PBE run on Bi₃Y₂LuO₉ [P31m] finished: density ρ = 8.485 g/cm³, average nearest-neighbor distance ⟨dNN⟩ = 2.306 Å, cell parameter a = 6.488 Å, c = 6.033 Å, mean separation ⟨d⟩ between yttrium and its 7 closest neighbors = 2.397 Å, mean separation ⟨d⟩ between lutetium and its 7 closest neighbors = 2.346 Å
PBEsol run on Ga₄AlP₄Sb [Cm] finished: density ρ = 4.230 g/cm³, average nearest-neighbor distance ⟨dNN⟩ = 2.382 Å, cell parameter a = 20.50 Å, b lattice parameter = 3.944 Å, c = 5.563 Å, interaxial angle β in the conventional cell = 105.7 deg
PBE run on Sc₄Zr₃O₁₂ [R-3] finished: density ρ = 4.601 g/cm³, average nearest-neighbor distance ⟨dNN⟩ = 2.076 Å, cell parameter a = 5.388 Å, c = 27.79 Å, mean separation ⟨d⟩ between zirconium and its 6 closest neighbors = 2.123 Å [expt.: a = 9.37, c = 8.71 Å (X-ray diffraction)]
r²SCAN run on BaSrHfZrO6 [F-43m] finished: density ρ = 6.825 g/cm³, average nearest-neighbor distance ⟨dNN⟩ = 2.244 Å, cell parameter a = 8.315 Å, mean separation ⟨d⟩ between hafnium and its 6 closest neighbors = 2.067 Å, mean separation ⟨d⟩ between zirconium and its 6 closest neighbors = 2.091 Å
PBEsol run on cubic Rb₂SnI₆ finished: density ρ = 4.635 g/cm³, average nearest-neighbor distance ⟨dNN⟩ = 3.129 Å, cell parameter a = 11.46 Å, mean separation ⟨d⟩ between rubidium and its 12 closest neighbors = 4.053 Å [expt.: a = 11.6 Å (K2PtCl6 type)]
PBEsol run on AlCo₃ [Pm-3m] finished: density ρ = 7.715 g/cm³, average nearest-neighbor distance ⟨dNN⟩ = 2.494 Å, cell parameter a = 3.527 Å, mean separation ⟨d⟩ between aluminum and its 12 closest neighbors = 2.494 Å, mean separation ⟨d⟩ between cobalt and its 12 closest neighbors = 2.494 Å
PBE run on Ti₄MoW₃C₄N₄ [P3m1] finished: density ρ = 9.490 g/cm³, average nearest-neighbor distance ⟨dNN⟩ = 2.173 Å, cell parameter a = 5.830 Å, c = 5.605 Å, mean separation ⟨d⟩ between tungsten and its 6 closest neighbors = 2.163 Å, mean separation ⟨d⟩ between molybdenum and its 6 closest neighbors = 2.171 Å
PBEsol run on beta-Pt₂Si finished: density ρ = 16.12 g/cm³, average nearest-neighbor distance ⟨dNN⟩ = 2.422 Å, cell parameter a = 6.491 Å, c = 3.543 Å, mean separation ⟨d⟩ between silicon and its 9 closest neighbors = 2.558 Å [expt.: density = 16.271 g/cm³ (β, Fe2P type, X-ray density), a = 6.54, c = 3.606 Å (β, Fe2P type)]
PBEsol run on RbK₃Hg₂O₄ [Amm2] finished: density ρ = 5.054 g/cm³, average nearest-neighbor distance ⟨dNN⟩ = 2.252 Å, cell parameter a = 5.591 Å, b lattice parameter = 5.599 Å, c = 14.02 Å, mean separation ⟨d⟩ between potassium and its 5 closest neighbors = 2.789 Å
PBEsol run on ordered BaTe₀.₅S₂.₅ [Cmm2] finished: density ρ = 4.731 g/cm³, average nearest-neighbor distance ⟨dNN⟩ = 2.506 Å, cell parameter a = 9.873 Å, b lattice parameter = 10.01 Å, c = 3.995 Å, mean separation ⟨d⟩ between tellurium and its 2 closest neighbors = 2.443 Å
PBEsol run on ordered Zn₀.₂₅Hg₀.₇₅Te [P-43m] finished: density ρ = 7.421 g/cm³, average nearest-neighbor distance ⟨dNN⟩ = 2.715 Å, cell parameter a = 6.411 Å, mean separation ⟨d⟩ between mercury and its 4 closest neighbors = 2.819 Å, mean separation ⟨d⟩ between zinc and its 4 closest neighbors = 2.653 Å
PBEsol run on Ge2N2O [Cmc21] finished: density ρ = 4.500 g/cm³, average nearest-neighbor distance ⟨dNN⟩ = 1.804 Å, cell parameter a = 9.375 Å, b lattice parameter = 5.795 Å, c = 5.143 Å, mean separation ⟨d⟩ between germanium and its 4 closest neighbors = 1.829 Å [expt.: a = 9.312, b = 5.755, c = 5.105 Å (time-of-flight neutron diffraction, on the paper's own axes)]
PBE run on Pd₅PtGa₂ [I4/mmm] finished: density ρ = 11.89 g/cm³, average nearest-neighbor distance ⟨dNN⟩ = 2.771 Å, cell parameter a = 5.542 Å, c = 7.878 Å, mean separation ⟨d⟩ between platinum and its 12 closest neighbors = 2.776 Å, mean separation ⟨d⟩ between palladium and its 12 closest neighbors = 2.776 Å
PBEsol run on Cs4HfZrIBr11 [Cm] finished: density ρ = 4.666 g/cm³, average nearest-neighbor distance ⟨dNN⟩ = 2.885 Å, cell parameter a = 13.33 Å, b lattice parameter = 7.697 Å, c = 13.30 Å, interaxial angle β in the conventional cell = 109.5 deg
PBEsol run on YSc₃In₂P₃N₃ [C2/m] finished: density ρ = 4.714 g/cm³, average nearest-neighbor distance ⟨dNN⟩ = 2.197 Å, cell parameter a = 11.49 Å, b lattice parameter = 5.111 Å, c = 7.203 Å, interaxial angle β in the conventional cell = 101.5 deg
PBEsol run on InAl₂GaO₆ [R3] finished: density ρ = 5.654 g/cm³, average nearest-neighbor distance ⟨dNN⟩ = 1.922 Å, cell parameter a = 5.035 Å, c = 13.43 Å, mean separation ⟨d⟩ between aluminum and its 6 closest neighbors = 1.942 Å, mean separation ⟨d⟩ between gallium and its 6 closest neighbors = 2.009 Å
r²SCAN run on MgO [Fm-3m] finished: density ρ = 3.602 g/cm³, mean separation ⟨d⟩ between magnesium and its 6 closest neighbors = 2.102 Å [expt.: density = 3.56 g/cm³ (periclase, synthetic)]
PBEsol run on Al₂In₄SbAs₄P [P1] finished: density ρ = 5.000 g/cm³, average nearest-neighbor distance ⟨dNN⟩ = 2.496 Å, cell parameter a = 6.955 Å, b lattice parameter = 7.283 Å, c = 7.293 Å, mean separation ⟨d⟩ between indium and its 4 closest neighbors = 2.642 Å
PBEsol run on SnPbF₄ [P4/mmm] finished: density ρ = 6.687 g/cm³, average nearest-neighbor distance ⟨dNN⟩ = 2.520 Å, mean separation ⟨d⟩ between lead and its 8 closest neighbors = 2.547 Å, mean separation ⟨d⟩ between tin and its 8 closest neighbors = 2.515 Å [expt.: SnPbF4 (tetragonal, P4/nmm): density = 6.57 g/cm³ (X-ray density)]
PBEsol run on LuInO₃ [R-3] finished: density ρ = 8.522 g/cm³, average nearest-neighbor distance ⟨dNN⟩ = 2.149 Å, cell parameter a = 5.577 Å, c = 14.66 Å, mean separation ⟨d⟩ between indium and its 3 closest neighbors = 2.144 Å [expt.: LuInO3 (P63cm): density = 8.3 g/cm³]
r²SCAN run on CsRbLiInCl₆ [R3m] finished: density ρ = 3.342 g/cm³, average nearest-neighbor distance ⟨dNN⟩ = 2.747 Å, cell parameter a = 7.259 Å, c = 36.11 Å, mean separation ⟨d⟩ between cesium and its 12 closest neighbors = 3.662 Å, mean separation ⟨d⟩ between rubidium and its 12 closest neighbors = 3.659 Å
PBEsol run on GeHf3Si2N8 [Pm] finished: density ρ = 6.669 g/cm³, average nearest-neighbor distance ⟨dNN⟩ = 1.846 Å, cell parameter a = 8.198 Å, b lattice parameter = 3.187 Å, interaxial angle β in the conventional cell = 116.4 deg, mean separation ⟨d⟩ between hafnium and its 4 closest neighbors = 2.032 Å
r²SCAN run on CoCu2S4 [Imma] finished: density ρ = 4.750 g/cm³, average nearest-neighbor distance ⟨dNN⟩ = 2.256 Å, cell parameter a = 6.717 Å, b lattice parameter = 6.810 Å, c = 9.608 Å, mean separation ⟨d⟩ between cobalt and its 4 closest neighbors = 2.251 Å
PBEsol run on Mg₂CdZn₃O₆ [R3] finished: density ρ = 5.043 g/cm³, average nearest-neighbor distance ⟨dNN⟩ = 1.982 Å, cell parameter a = 5.737 Å, c = 15.71 Å, mean separation ⟨d⟩ between magnesium and its 4 closest neighbors = 1.961 Å, mean separation ⟨d⟩ between cadmium and its 4 closest neighbors = 2.167 Å